DFT results

| crystal | space group | case | theory | remark | result | observed |
|---|---|---|---|---|---|---|
| orthorhombic barium disilicide | No. 62 | +1.5% [001] uniaxial strain, lateral dimensions fixed | r2SCAN | doubtful | ε∞ (isotropic average) 10.05; orientationally averaged refractive index in the long-wavelength limit 3.171 | - |
| CaAg2SiS3Se | No. 1 | - | HSE06 | - | calculated min. direct gap 2.254 eV | - |
| Hf2MoCu | No. 225 | at the lattice parameters of Hf2MoPd | sX-LDA | - | mean density of states in a window of roughly ±0.2 eV centred on EF 0.572 states/eV per atom; average electron speed at the Fermi level 4.997 10⁵ m/s | - |
| wurtzite cadmium(II) sulfide | No. 186 | uniaxially strained by +1% along [0001] | AM05 | - | lowest optical phonon frequency at Γ (imaginary shown as negative) 47.03 1/cm | - |
| BaNi2Si | Pmmn | - | r2SCAN | - | electron-phonon coupling strength λ 0.227; electronic mean free path ℓ at room temperature 10.56 nm | - |
| LaAg4In2 | No. 139 | - | AM05 | - | mean density of states in a window of roughly ±0.2 eV centred on EF 0.387 states/eV per atom | - |
| Sn6TeSe3 | No. 38 | - | rev-vdW-DF2 | doubtful: it includes the strain energy of another functional's geometry | enthalpy of formation -0.14 eV atom⁻¹ | - |
| Sr4SbTe2Cl | I4/mmm | -2.4% biaxial strain in the (100) plane | r2SCAN | - | cell volume per atom 34.9 Å3/atom | - |
| molybdic oxide-II | No. 11 | - | rVV10 | - | cell volume per atom 12.9 Å3/atom | MoO3 (Pnma): volume 12.69 Å³/atom (diffraction) |
| Cu3BiS4 | No. 121 | - | PET-OMAD-S (machine-learned potential) | - | cell volume per atom 19.6 Å3/atom | - |
| Ag4ICl3 | No. 221 | - | RPA@r2SCAN | - | alloy formation enthalpy from the Fm-3m parent compounds AgCl and AgI 31.89 meV/atom | - |
| Sc4N2SbTe | No. 187 | - | r2SCAN | - | enthalpy of formation -1.47 eV atom⁻¹ | - |
| Pd2Au | No. 15 | - | r2SCAN | - | minimum pair distance r_min around Au sites 2.791 angstrom | - |
| Sr2CdO3 | No. 164 | - | r2SCAN | - | mass per unit volume 5.916 g/cm³; mean nearest-neighbor separation 2.485 angstrom; unit-cell parameter a 3.574 angstrom; c lattice constant 8.516 angstrom; mean distance between the strontium site and the 6 closest atoms 2.541 angstrom | - |
| LiNbO3-type zinc metatitanate | - | +1.6% [1-100] uniaxial strain, lateral dimensions fixed | HSE06 | - | calculated min. direct gap 4.600 eV | unstrained ZnTiO3 (R-3): band gap 3.1 eV |
| KRbPdH2 | No. 63 | - | r2SCAN | - | harmonic mean of the directional hole effective masses 1.516 m_0; maximum phonon frequency at Γ (simulation cell) 1672 1/cm; alloy formation enthalpy from the I4/mmm parent compounds Rb2PdH2 and K2PdH2 4.656 meV/atom | - |